1. silicon carbide (SiC) (Imm2), at a pressure of 4 GPa: B3LYP calculated electronic band gap 1.8 eV [expt.: SiC (phase not stated) at ambient pressure: band gap = 3.1 eV (polytype with 50% hexagonality)]
2. BaSr3Al8 (P3m1): r²SCAN calculated electronic band gap 0.0 eV
3. NiAs-type palladium monotelluride, +1.2% [1-100] uniaxial strain: v2-sregTM calculated electronic band gap 0.0 eV [expt.: unstrained PdTe (P63/mmc): band gap = 0 eV (a metal, no gap)]
4. Al3NP2 (P-4m2), +1.5% uniaxial strain along [001]: LDA calculated electronic band gap 0.2 eV